DFT results

Y2CaSe4 (yttrium calcium selenide) [P3m1], external pressure of 1.5 GPa by MACE-MPA-0 (machine-learned potential) → volume per atom 34.8 Å^3/atom
Co2NiCu2 intermetallic [P3m1], +0.75% strain applied along the [0001] axis by PBEsol (remark: doubtful) → net spin moment 0.76 μB/atom
rhombohedral elemental antimony [R-3m], under biaxial strain of +0.75% in the (0001) plane by PET-MAD-S 1.6 (machine-learned potential) → lowest zone-center optical phonon frequency (negative if imaginary) 117.8 cm⁻¹
hafnium(IV) silicate [I-4m2] by SevenNet-0 (machine-learned potential) → lowest zone-center optical phonon frequency (negative if imaginary) -130.8 cm⁻¹
rutile VO2 [P42/mnm] by r²SCAN → density 4.721 g/cm3, avg. NN distance rNN 1.909 Å, lattice parameter a 4.540 Å, cell parameter along the c axis 2.831 Å, V-site bond length averaged over the 6 nearest neighbours 1.916 Å [expt.: density = 4.65 g/cm³ (C4 (rutile type)), a = 4.53, c = 2.869 Å (rutile, high-temperature tetragonal phase)]
NiFeP2S6 [C2] by rev-vdW-DF2 (remark: doubtful: the gap is so narrow that the bands may be crossed or inverted) → calculated electronic band gap 0.02 eV
ZrSnS4 (zirconium tin sulfide) [P-4m2], external pressure of 1 GPa by PBEsol (remark: doubtful) → DOS within ~0.2 eV of EF 0.110 states/eV per atom
ScCu2InO4 (scandium copper indium oxide) [P2/m], under biaxial strain of +0.5% in the (001) plane by mBJ → calculated electronic band gap 1.44 eV
ordered Ge2.5Si0.5N4 [R-3m], under biaxial strain of +3% in the (0001) plane by HSE06@PBE → calculated electronic band gap 2.84 eV
YNiGa [Pnma] by PBE → formation energy from the elements -0.65 eV per atom
SiGe [I-4m2] by r²SCAN (remark: without LO-TO splitting) → top zone-centre optical mode 479 cm⁻¹ [expt.: Si0.5Ge0.5 (diamond-type random alloy, Fd-3m): highest zone-centre phonon = 490 cm⁻¹ (film, 300 K, Raman scattering)]
ordered Sn0.5Ge0.5AlO3 [R3], under biaxial strain of -1.2% in the (0001) plane by PBEsol → harmonic average of the effective mass of holes over crystal directions 1.500 m_0, elastic strain energy 4.306 meV/atom, mean in-plane normal stress in the tension-positive convention -5.344 GPa